IrRhAl2 (P3m1) / DFT (r2SCAN) / bulk modulus K: 176 GPa
rorisite (CaFCl) (P4/nmm), -1.5% biaxial strain in the (001) plane / optB88-vdW / electron band mass: 0.80 mₑ
zinc-blende AlP, -1.6% biaxial strain in the (110) plane / DFT (LDA) / atomic volume: 19.6 Å3/atom
Al4As3P (P-43m) / DFT (PBEsol) / double refraction (ne − no): 0.000
GaBNP (P3m1), +1.5% biaxial strain in the (0001) plane / DFT (r2SCAN) / electron band mass: 0.23 mₑ
LaGa2 (P6/mmm) / DFT (r2SCAN) / heat of formation: -0.82 eV atom⁻¹ [expt.: formation enthalpy = -207.6 kJ/mol (298 K, direct synthesis calorimetry)]
cubic Mg2Ge / hybrid DFT (HSE06) / calculated lowest direct bandgap: 1.772 eV [expt.: smallest direct gap = 1.64 eV (antifluorite, E0 transition at k = 0, tentative assignment, electroreflectance)]
SrCuP (P6_3/mmc) / PET-OMAD-S (machine-learned potential) / atomic volume: 20.1 Å3/atom
MgCN2 (R-3m), +2.4% biaxial strain in the (0001) plane / DFT (r2SCAN) / electron band mass: 0.94 mₑ
NaCl-type HfC, +2% biaxial strain in the (001) plane, other dimensions held / PBEsol+SOC / DOS within ~0.2 eV of EF: 0.139 states/eV per atom / total energy per atom referenced to zero strain: 18.55 meV/atom / mean in-plane normal stress in the tension-positive convention: 11.63 GPa
fluorite CdF2 (Fm-3m), +1.6% biaxial strain in the (001) plane / DFT (r2SCAN) / density ρ: 6.210 g/cm^3 / mean nearest-neighbour distance: 2.355 angstrom / shortest center-to-vertex distance in the F coordination polyhedron: 2.355 angstrom / d_max from F to its first coordination shell: 2.355 angstrom / lattice strain perpendicular to the (001) planes: -1.225 % [expt.: unstrained CdF2 (Fm-3m): density = 6.382 g/cm³ (293 K, given as specific gravity)]
Zr2N2S (P-3m1) / HSE03 / calculated band-gap energy: 1.26 eV [expt.: Zr2N2S (P63/mmc): optical gap = 2.9 eV (film, nanostructure, 99 nm, ellipsometry)]